Calculated properties

Crystal & Space group & Case & measured & Theory & Remark & Result \\
\hline
SrIn2SnO6 & R3 & - & - & RPA@r²SCAN & - & formation energy -2.1 eV/atom \\
orthorhombic disilicon dinitride oxide & #36 & -0.5% uniaxial strain along [001] & unstrained Si2N2O (Cmc21): volume 11.81 Å³/atom (diffraction) & r²SCAN & - & volume 12 Å³/atom \\
orthorhombic copper germanium telluride & #44 & - & - & WC & - & volume 27 Å³/atom \\
orthorhombic perovskite yttrium indium oxide & - & +3% biaxial strain in the (001) plane, other dimensions held & unstrained YInO3 (P63cm): band gap 3.8 eV (powder, diffuse reflectance edge) & DSH+SOC & - & calculated band gap 4.9 eV \\
rhombohedral Cd4 Pb1 S4 Se1 & #160 & - & - & GGA-PBEsol & - & calculated band gap 1.0 eV \\
Li2CaSiSe4 & I-4 & - & - & PET-MAD-S 1.6 (machine-learned potential) & - & elastic constant C44 11.67 GPa; Poisson's ratio (Hill average) 0.358; longitudinal speed of sound in a polycrystal 3.743 km/s; transverse speed of sound in a polycrystal 1.761 km/s; elastic Debye temperature 199.2 K \\
rhombohedral ordered Sn0.2Ge0.8 & #160 & +1.6% uniaxial strain along [0001] & - & HSE & - & volume 26 Å³/atom \\
monoclinic In4 O8 Sn1 & #12 & - & - & HSE & - & calculated smallest direct gap 2.751 eV \\
tetragonal Br2 F4 Rb2 S1 & #139 & - & - & HSE & - & calculated smallest direct gap 1.971 eV \\
cubic Ge1 Ir1 V1 & #216 & - & - & LDA & without LO-TO splitting & highest zone-center phonon 239 cm-1 \\
L12 Pd3Sn & #221 & - & - & PBEsol+DMFT & - & largest lasting moment of a d shell in the paramagnet 0.005 μB; largest instantaneous moment of a d shell 0.673 μB; mass enhancement of the quasiparticles 1.027 \\
monoclinic zirconium dioxide & - & - & refractive index 2.2 (baddeleyite, at 589 nm); ZrO2 (phase not stated): electronic permittivity 4.8 (from refractive index squared) & GGA-PBEsol & - & mean electronic relative permittivity 5.309; long-wavelength refractive index (mean over directions) 2.304 \\
tetragonal Cu2 V3 & #139 & - & - & r²SCAN & - & lattice constant a 3.011 Å; lattice constant c 13.84 Å; density 7.411 g/cm³; mean distance to the nearest neighbour 2.517 Å \\
tetragonal ordered SrHf0.5Zr0.5O3 & #87 & - & - & LDA & - & mean electronic relative permittivity 4.565; long-wavelength refractive index (mean over directions) 2.137; birefringence (extraordinary less ordinary index) 0.032 \\
HfTaNbIr & F-43m & - & - & HSE & - & lowest optical phonon at the zone centre (negative if imaginary) 139.8 cm⁻¹ \\
tetragonal ordered In0.5Ga0.5Sb0.25As0.75 & #99 & - & - & HSE & - & density of states within about 0.4 eV of the Fermi level 0.290 states/eV per atom \\
trigonal Br1 K1 Pd1 S6 & #149 & - & - & SevenNet-0 (machine-learned potential) & - & volume 36 Å³/atom \\
hexagonal Cu2 Ta1 W1 & #187 & - & - & r²SCAN & - & formation energy 0.4 eV/atom \\
rhombohedral ordered RhAsSe0.25S0.75 & #146 & - & - & GGA-PBEsol & - & hole mass (harmonic mean over directions) 0.392 m_e; shear modulus (Hill average) 96.98 GPa; Young's modulus (Hill average) 242.6 GPa; highest zone-centre vibration of the computed cell 366.5 cm⁻¹; energy of mixing from RhAsS and RhAsSe in the P213 structure 9.662 meV/atom; Poisson's ratio (Hill average) 0.251 \\
rhombohedral Hf1 O3 Sn1 & #160 & - & - & GGA-PBEsol & - & formation energy -2.6 eV/atom \\
CdZn3W4O16 & P2 & - & - & AM05 & doubtful: it includes the strain energy of another functional's geometry & formation energy -2.0 eV/atom \\
tetragonal Pd4 Ru2 Sc3 Zr3 & #139 & +0.8% biaxial strain in the (110) plane & - & r²SCAN+SOC & - & calculated band gap 0.0 eV \\
cubic Bi1 Cu4 Sn1 & #216 & - & - & r²SCAN-L & - & calculated band gap 0.0 eV \\
tetragonal Hg4 Se5 Sn1 & #82 & - & - & MACE-MPA-0 (machine-learned potential) & - & bulk modulus 32 GPa \\